Simulation summary

At the r2SCAN+rVV10 level, defect chalcopyrite zinc thiogallate shows a compression modulus of 54 GPa.

According to the study of doping limits (r2SCAN, against HSE06's band edges), orthorhombic Si₂(CN₂)N₂ (No. 41) has an E_CBM − E_pin for n-type doping of 0.87 eV and an E_F − E_V at the p-type doping limit of -0.32 eV.

According to DFT-r2SCAN, the (331) surface of Cu3AlS4 (P-43m) has a surface energy of 0.65 J/m².

According to DFT-r2SCAN, orthorhombic Fe₂Co (No. 63) has a compression modulus of 194 GPa.

When ThAs (Fm-3m) is measured, the volume is 26.62 Å³/atom (diffraction). At the DFT-r2SCAN level, ThAs (Fm-3m) shows a mean atomic volume of 27.2 A^3/atom.

According to r2SCAN+U, orthorhombic BaNd₂NiO₅ (No. 71) has a G of 63 GPa and a Young's modulus of elasticity of 163 GPa.

According to DFT-r2SCAN, Mg8AgBe7Si16P32 (I-4) has a G of 47 GPa and a Young's modulus of elasticity of 120 GPa.

At the DFT-HSE06 level, Rb3SrNb4(PO4)8 (C2/m) (remark: the magnetic order is undecided) shows a max. atomic moment of 0.13 Bohr magnetons and a magnetisation μ_0M of 0.02 T.

According to DFT-PBEsol, rhombohedral Zn₈Ga₁₅WO₃₂ (No. 166) has a compression modulus of 178 GPa.

According to DFT-PBEsol, hexagonal Ti₄AgC₃ (No. 194) has a mean atomic volume of 11.9 A^3/atom.

According to G0W0@r2SCAN (with r2SCAN's spin-orbit coupling added), orthorhombic Pb₂ZrS₄ (No. 55) has a calculated G0W0+SOC direct band gap of 1.80 eV and a calculated minimum direct gap minus fundamental gap from G0W0 with spin-orbit coupling of 0.14 eV.

When La3Ni2O7 (Cmcm) is measured, the bulk modulus is 143.6 GPa (bilayer Ruddlesden-Popper (2222), single crystal, high-pressure single-crystal XRD). At the DFT-r2SCAN level, orthorhombic La327 (La₃Ni₂O₇) (No. 63) shows a compression modulus of 155 GPa.

At the r2SCAN+U level, trigonal Ni₁₅Ti₄O₂₄ (No. 164) shows a density of 5.57 g cm⁻³ and an energy above the lowest-energy combination of other phases of -4 meV per atom.

At the DFT-r2SCAN level, cubic In₃GaO₆ (No. 206) shows a hydrogenic donor binding energy of 26.6 meV, an effective donor Bohr radius a_D of 24.1 angstrom and an effective static dielectric constant seen by a point charge of 11.2.

At the r2SCAN+rVV10 level, tetragonal Ba₂SeO₅(100) surface (No. 107) (remark: a learned potential puts a cut that couldn't be used 0.16 J/m² lower) shows an electron affinity at the semilocal level of 3.48 eV and an ionization energy (IE) calculated with a semilocal XC functional of 5.99 eV.

According to DFT-r2SCAN, rhombohedral Ba₇Sr₈LaO₁₆(101̄1) surface (No. 166) has a surface energy of 0.63 J/m².

According to DFT-HSE06, monoclinic aluminum niobate has a calculated direct gap E_g^dir of 4.91 eV.

At the DFT-r2SCAN level, the (100) surface of Ag2SnSeS2 (Cmc21) shows an ionization potential (IP) of 5.59 eV.

According to RPBE, orthorhombic Sc₂ZnN (No. 63) (compare: mixture) has a bandgap computed using the RPBE functional of 0.00 eV.

In the lab, MgZn3Te4 (alloy, F-43m) shows a band gap of 2.4 eV (UV-vis-NIR transmittance). According to DFT-HSE06, tetragonal MgZn₃Te₄ (No. 121) has a calculated direct gap E_g^dir of 2.45 eV.

At the DFT-r2SCAN level, the (110) surface of NiSb2O4 (P42/mbc) shows a surface energy of 0.35 J/m².

At the a hydrogen-like model (on r2SCAN+rVV10's band mass) level, Sb vacancy in Ba2ZnSb2 (Ibam) (remark: a hydrogen-like estimate) shows a donor level below the CBM (HSE06) of 0.03 eV.

According to DFT-r2SCAN, orthorhombic CaGe₂B₂O₈ (No. 62) has a compression modulus of 100 GPa.

At the DFT-r2SCAN level, cubic Mg₂₆SiSe₂₇(100) surface (No. 225) shows a surface energy of 0.39 J/m².

According to DFT-r2SCAN, hexagonal gadolinium oxide has a max. atomic moment of 6.84 Bohr magnetons, a magnetisation μ_0M of 0.00 T and a min(E_non-FM) − E_FM of -5 meV per magnetic atom.

According to DFT-r2SCAN, orthorhombic CaTiO3 (Pnma) has a hole polaron level above the VBM of 1.44 eV and a STH binding energy of 0.489 eV.

At the DFT-r2SCAN level, rhombohedral Tm₄N₃S(011̄8) surface (No. 166) shows a vacuum work function of 1.89 eV.

According to DFT-r2SCAN, tetragonal MgCdS₂ (No. 115) has a mean atomic volume of 24.0 A^3/atom.

At the DFT-r2SCAN level, the (111) surface of Pd3Cu13 (Amm2) shows a surface energy of 1.53 J/m².

According to DFT-r2SCAN, MgCd3S4 (P-43m) has a compression modulus of 60 GPa.

According to G0W0@r2SCAN (with r2SCAN's spin-orbit coupling added), monoclinic Lu₂PdO₄ (No. 14) has a calculated G0W0+SOC direct band gap of 3.42 eV and a calculated minimum direct gap minus fundamental gap from G0W0 with spin-orbit coupling of 0.00 eV.

According to the study of a defect (r2SCAN, against HSE06's band edges), interstitial Zn in ilmenite-type ZnGeO3 (R-3) has a defect formation energy E_f (E_F at midgap, most favorable chemical potentials) of 0.61 eV and an interstitial formation energy at mid-gap (elemental reference) of -0.07 eV.